Calculated properties

1. CuCl (I4₁/amd, No. 141): MACE-MPA-0 (machine-learned potential) (remark: without LO-TO splitting) top optical phonon 404 cm-1; vs experiment: CuCl (F-43m): highest zone-centre phonon = 173 cm⁻¹ (single crystal, 80 K, Raman)